Calculated properties

cubic CaIn2O4 (Fd-3m)
functional: DD-r2SCANH+SOC
computed smallest direct gap: 4.762 eV
experiment: CaIn2O4 (orthorhombic, Pnma): band gap 3.88 eV (powder, diffuse reflectance)

hexagonal NaZnSb (P-6m2)
functional: HSE06
computed smallest direct gap: 1.238 eV

monoclinic KInSTe (Cc), with the lattice vectors of AgInSTe
functional: HSE06
computed smallest direct gap: 2.189 eV

ilmenite-type ZnGeO3 (R-3)
functional: revTPSS
computed smallest direct gap: 2.773 eV

rhombohedral Mg2Pb2SnS5 (R3m)
functional: PBEsol
computed smallest direct gap: 0.625 eV

cubic Cs2AuCl (Fm-3m)
functional: PBEsol
computed smallest direct gap: 3.192 eV

Mg2V2O7 (P-1), -3% biaxial strain in the (010) plane
functional: PBEsol
computed smallest direct gap: 2.758 eV

tetragonal Li2O (P4_2/mnm)
functional: PBEsol+D3(BJ)
computed smallest direct gap: 3.522 eV

monoclinic Cs2Li2Cd2Te3Se (C2)
functional: DD-RSH-CAM
computed smallest direct gap: 2.941 eV

monoclinic HfSn3O8 (Pm), with the lattice vectors of HfTi3O8
functional: HSE06
computed smallest direct gap: 4.201 eV

monoclinic Li2Mg2TlGaO6 (C2)
functional: LDA
computed smallest direct gap: 2.086 eV

monoclinic Ba2Cu3AgO4 (C2/m)
functional: PBEsol
computed smallest direct gap: 1.446 eV

tetragonal SrSiAs2 (I-42d)
functional: GLLB-SC
computed smallest direct gap: 1.986 eV

monoclinic Ge3Sn3Se2Te4 (C2/m)
functional: HISS
computed smallest direct gap: 0.539 eV
hole mass (harmonic mean over directions): 0.054 m_e

AgGa3As2S2 (P-4m2), on the lattice of AgGa3As2Se2
functional: v2-sregTM
computed smallest direct gap: 0.301 eV

Sc2InAlN4 (P4mm), +1.5% biaxial strain in the (001) plane
functional: LDA
computed smallest direct gap: 0.369 eV

trigonal Cd5HgS4Se2 (P-3m1)
functional: HISS
remark: doubtful
computed smallest direct gap: 0.794 eV

KTlS3 (Cmc21)
functional: evGW@r2SCAN
computed smallest direct gap: 2.464 eV

tetragonal Al4P2BiSb (P-4m2)
functional: HSE06
computed smallest direct gap: 0.964 eV

tetragonal La2O2Te (I4/mmm)
functional: HSE06
computed smallest direct gap: 3.079 eV

tetragonal SnCd4Se5 (I-4), +3% (001) biaxial strain
functional: PBEsol
computed smallest direct gap: 1.398 eV

tetragonal InAl2N3 (I-4m2), at 10 GPa
functional: HSE06
computed smallest direct gap: 3.240 eV

orthorhombic GaAsO4 (Cmmm)
functional: HSE06
computed smallest direct gap: 2.818 eV

β-GaS (P6_3/mmc), +2.25% [0001] uniaxial strain
functional: vdW-DF-C09
computed smallest direct gap: 1.681 eV
experiment: unstrained GaS (P63/mmc): smallest direct gap 2.92 eV (modulated reflectance at room temperature)

tetragonal MgTe (P4_2/mnm)
functional: evGW0@r2SCAN
computed smallest direct gap: 4.093 eV
experiment: MgTe (F-43m): band gap 3.5 eV (quoted in the Experimental column of Table 1)

orthorhombic Pb3Sn2Se2Te3 (Imm2)
functional: TPSSh
computed smallest direct gap: 0.458 eV

trigonal GaAl2BP4 (P3m1), +0.5% (0001) biaxial strain
functional: optPBE-vdW
computed smallest direct gap: 0.744 eV

HgSc4Sb4S (R3m)
functional: HSE06
computed smallest direct gap: 1.289 eV

cubic NbIrPb (F-43m), with the lattice vectors of NbIrSn
functional: N12-SX
computed smallest direct gap: 2.235 eV

tetragonal Tl2PtBr5Cl (I4mm)
functional: LDA
computed smallest direct gap: 0.792 eV

tetragonal B2PAs (P-4m2), at 16 GPa
functional: DSH
computed smallest direct gap: 1.900 eV

orthorhombic ZrTiGe2O8 (Immm)
functional: HLE16
computed smallest direct gap: 1.639 eV